Simulation summary

GGA-PBEsol predicts that Ba3Sn2TiO9 (P4/mmm) (+1.6% biaxial strain in the (100) plane, other dimensions held) (remark: doubtful) has a direction-averaged hole mass mh (harmonic mean) of 1.772 m₀.

WC predicts that the sodium bismuth tin oxide NaBiSn2O6 (P4/mmm) (remark: doubtful) has a direction-averaged hole mass mh (harmonic mean) of 1.652 m₀.

GLLB-SC predicts that the lithium beryllium arsenide LiBeAs (P4/nmm) (+2% [100] uniaxial strain, lateral dimensions fixed) has a direction-averaged hole mass mh (harmonic mean) of 0.323 m₀.

r²SCAN gives Cd7ZnSe8 (P3m1) (+1.2% shear strain between [11-20] and [0001]) a direction-averaged hole mass mh (harmonic mean) of 0.285 m₀, a strain-induced change in total energy of 0.182 meV per atom and a shear stress σs of 0.160 GPa.

GGA-PBEsol predicts that the barium cadmium oxide Ba2CdO3 (C2/c) (remark: doubtful) has a direction-averaged hole mass mh (harmonic mean) of 1.862 m₀.

LAK gives ordered Ba0.5Sr0.5Hf0.5Ti0.5O3 (Pmmm) (remark: doubtful) a direction-averaged hole mass mh (harmonic mean) of 1.371 m₀.

LDA predicts that the potassium silver aluminum chloride K2AgAlCl6 (Fm-3m) (under biaxial strain of +1.6% in the (001) plane) (remark: doubtful) has a direction-averaged hole mass mh (harmonic mean) of 1.010 m₀.

revTPSS gives Al4O8Si (C2/m) (at 1.5 GPa) a direction-averaged hole mass mh (harmonic mean) of 5.123 m₀.

GGA-PBEsol gives anatase TiO2 (I41/amd) (-0.5% biaxial strain in the (110) plane) (remark: doubtful) a direction-averaged hole mass mh (harmonic mean) of 1.394 m₀. As measured, unstrained TiO2 (anatase, I41/amd) has a hole mass of 0.8 m_e.

LDA gives ordered MoSe1.5Te0.5 (P3m1) (under biaxial strain of +0.75% in the (0001) plane) a direction-averaged hole mass mh (harmonic mean) of 1.085 m₀, a strain-induced change in total energy of 1.393 meV per atom and a mean biaxial stress (tension positive) of 1.586 GPa.

GGA-PBE gives wurtzite aluminium nitride (at 9 GPa) a direction-averaged hole mass mh (harmonic mean) of 0.674 m₀.

r²SCAN gives wolframite-type nickel tungsten oxide (-3.6% [001] uniaxial strain, lateral dimensions fixed) a direction-averaged hole mass mh (harmonic mean) of 1.007 m₀, a maximum local spin moment of 1.649 μB, a strain-induced change in total energy of 16.13 meV per atom and a uniaxial stress σ (positive in tension) of -13.28 GPa. Measurements on NiWO4 (P2/c) find an ordered moment of 2.25 μB (for Ni, by neutron diffraction, on a single crystal).

LDA predicts that GeSi2O6 (C222) (at 3 GPa) (remark: doubtful) has a direction-averaged hole mass mh (harmonic mean) of 2.486 m₀.

PBE+D3(BJ) gives Br2Cl3F3 (Cm) a direction-averaged hole mass mh (harmonic mean) of 3.295 m₀.

LDA gives CsYO2 (P4mm) (remark: doubtful) a direction-averaged hole mass mh (harmonic mean) of 1.540 m₀.

r²SCAN+D3(BJ) predicts that Al2Ge4O11 (P-1) (-0.5% axial strain in the [010] direction) has a direction-averaged hole mass mh (harmonic mean) of 3.237 m₀, a strain-induced change in total energy of 0.141 meV per atom and a uniaxial stress σ (positive in tension) of -0.502 GPa.

LDA predicts that ordered Ge1.5Si1.5N4 (Pm) (-2.25% [010] uniaxial strain, lateral dimensions fixed) (remark: doubtful) has a direction-averaged hole mass mh (harmonic mean) of 5.385 m₀.

GGA-PBE gives ordered Sn0.5Ge0.5Se2 (I-4) (under biaxial strain of +0.75% in the (001) plane) a direction-averaged hole mass mh (harmonic mean) of 0.508 m₀, a strain-induced change in total energy of 0.077 meV per atom and a mean biaxial stress (tension positive) of 0.076 GPa.

GGA-PBE gives the indium aluminum oxide InAlO3 (R-3c) a direction-averaged hole mass mh (harmonic mean) of 4.857 m₀.

GGA-PBEsol predicts that ordered Mg2Ge0.5Si0.5O4 (P3m1) (under biaxial strain of +2.25% in the (10-10) plane) has a direction-averaged hole mass mh (harmonic mean) of 3.863 m₀ and a mean biaxial stress (tension positive) of 5.450 GPa.

GGA-PBE predicts that ordered Sn0.5Ge0.5Se0.25Te0.75 (Cm) (+1.5% [001] uniaxial strain, lateral dimensions fixed) (remark: doubtful: the gap is so narrow that the bands may be inverted) has a direction-averaged hole mass mh (harmonic mean) of 0.404 m₀.

GLLB-SC predicts that Ag5Cl2PS4 (Amm2) (under biaxial strain of -1.6% in the (010) plane) (remark: doubtful) has a direction-averaged hole mass mh (harmonic mean) of 1.383 m₀.

LDA predicts that titanium orthosilicate (Cmmm) has a direction-averaged hole mass mh (harmonic mean) of 1.740 m₀.

r²SCAN gives disilver carbonate (C2/m) (at 2.5 GPa) (remark: doubtful) a direction-averaged hole mass mh (harmonic mean) of 1.545 m₀.